Calculations on In3GaSe3S (Cm) (-1% (100) biaxial strain) with HSE06+D3 yield a cell parameter a of 17.13 Å, a b of 3.874 Å, a length of lattice vector c of 6.727 Å, a calculated density of 5.123 g/cm3, a mean nearest-neighbor separation of 2.516 Å and a smallest first-neighbour distance of selenium of 2.449 Å. With DFT-r2SCAN, we obtain for Na4Y2ScInS8 (C2/m) a cell parameter a of 13.43 Å, a b of 7.777 Å, a length of lattice vector c of 7.977 Å, a calculated density of 3.300 g/cm3, a mean nearest-neighbor separation of 2.714 Å and a β angle of the conventional unit cell of 124.0 deg. With r²SCAN+D3(BJ), we obtain for GeBi6Te10 (R-3m) (-1.2% (0001) biaxial strain) a cell parameter a of 4.314 Å, a length of lattice vector c of 106.2 Å, a calculated density of 7.577 g/cm3, a mean nearest-neighbor separation of 3.057 Å, a smallest first-neighbour distance of bismuth of 3.043 Å and a longest Bi bond length in the first coordination shell of 3.257 Å. In the lab, unstrained GeBi6Te10 (R-3m) shows a = 4.357, c = 101.918 Å (300 K, powder XRD). In the lab, unstrained GeBi6Te10 (trigonal, R-3m) shows a density of 7.769 g/cm³ (from X-ray cell). With DFT-r2SCAN, we obtain for D019 Ti3In (-1% [1-100] uniaxial strain) a cell parameter a of 5.866 Å, a length of lattice vector c of 4.781 Å, a calculated density of 5.980 g/cm3, a mean nearest-neighbor separation of 2.912 Å, a smallest first-neighbour distance of indium of 2.929 Å and a longest In bond length in the first coordination shell of 2.966 Å. As measured, unstrained Ti3In (D0_19 (Ni3Sn type), P63/mmc) has a = 5.89 Å (298 K, X-ray diffraction). Calculations on La2FeRhGe4 (Amm2) (+1.5% (010) biaxial strain) with DFT-r2SCAN yield a cell parameter a of 4.244 Å, a b of 4.213 Å, a length of lattice vector c of 18.18 Å, a calculated density of 7.430 g/cm3, a mean nearest-neighbor separation of 2.643 Å and a smallest first-neighbour distance of lanthanum of 3.243 Å. Calculations on AlGaO3 (C2/c) (-0.8% (001) biaxial strain) with DFT-r2SCAN yield a cell parameter a of 9.273 Å, a b of 8.411 Å, a length of lattice vector c of 5.031 Å, a calculated density of 4.944 g/cm3, a mean nearest-neighbor separation of 1.841 Å and a smallest first-neighbour distance of gallium of 1.812 Å. Calculations on yttrium nickel borocarbide (I4/mmm) with DFT-r2SCAN yield a cell parameter a of 3.523 Å, a length of lattice vector c of 10.38 Å, a calculated density of 6.181 g/cm3, a mean nearest-neighbor separation of 1.855 Å, a smallest first-neighbour distance of nickel of 2.078 Å and a longest Ni bond length in the first coordination shell of 2.078 Å. In the lab, it shows a = 3.53, c = 10.57 Å (body-centered tetragonal, single crystal, x-ray diffraction). Calculations on Cs4ZnCdSb2H2 (Pm) (-1% [001] uniaxial strain) with DFT-HSE06 yield a cell parameter a of 7.916 Å, a b of 4.686 Å, a length of lattice vector c of 10.84 Å, a calculated density of 4.184 g/cm3, a mean nearest-neighbor separation of 2.596 Å and a smallest first-neighbour distance of cadmium of 1.872 Å.